DFT results

Calculations on La₄TeS₃O₄ [Cm] (-0.5% biaxial strain in the (100) plane) with PBE yield a lattice constant a of 6.060 Å, a lattice constant b of 13.52 Å, a lattice constant c of 6.031 Å, a density of 5.668 g/cm³, a mean distance to the nearest neighbour of 2.351 Å and a shortest distance from S to its first shell of neighbours of 2.138 Å.
With LDA, we obtain for MgAg [R3̄m] (-4.5% biaxial strain in the (0001) plane) a lattice constant a of 2.848 Å, a lattice constant c of 13.95 Å, a density of 6.724 g/cm³, a mean distance to the nearest neighbour of 2.847 Å, a shortest distance from Ag to its first shell of neighbours of 2.847 Å and a longest distance from Ag to its first shell of neighbours of 2.848 Å. In experiments on unstrained MgAg (Pm-3m), the density is 6.042 g/cm³ (single crystal, 298 K).
Calculations on weberite-type Ag₂CoAlF₇ with PBE+U yield a lattice constant a of 7.337 Å, a lattice constant b of 10.24 Å and a lattice constant c of 7.798 Å. Experiment gives it a = 7.252, b = 10.16, c = 7.601 Å (powder, on the paper's own axes).
With r2SCAN, we obtain for Pb₃ZrTi₂O₉ [Pmm2] (+1% biaxial strain in the (100) plane) a lattice constant a of 3.949 Å, a lattice constant b of 11.95 Å, a lattice constant c of 4.365 Å, a density of 7.681 g/cm³, a mean distance to the nearest neighbour of 2.025 Å and a shortest distance from Pb to its first shell of neighbours of 2.486 Å.
Calculations on SrGdMn₂O₅ [I4/mmm] with PBE+U yield a lattice constant a of 5.585 Å and a lattice constant c of 15.63 Å.
Calculations on ordered GeS₀.₅Se₁.₅ [C2] (-1.2% biaxial strain in the (001) plane) with r2SCAN yield a lattice constant a of 8.219 Å, a lattice constant b of 9.296 Å, a lattice constant c of 8.427 Å, a density of 4.274 g/cm³, a mean distance to the nearest neighbour of 2.311 Å and a shortest distance from Se to its first shell of neighbours of 2.362 Å.
Calculations on BaSr₂Ti₃O₉ [P3̄m1] with PBEsol yield a lattice constant a of 5.543 Å, a lattice constant c of 6.782 Å, a density of 5.522 g/cm³ and a mean distance to the nearest neighbour of 2.116 Å.
Calculations on Hf₅VCN₅ [P3m1] (at 8 GPa) with PBE yield a lattice constant a of 3.169 Å, a lattice constant c of 15.31 Å, a density of 12.79 g/cm³, a mean distance to the nearest neighbour of 2.216 Å and a mean distance from the V site to its 6 nearest neighbours of 2.146 Å.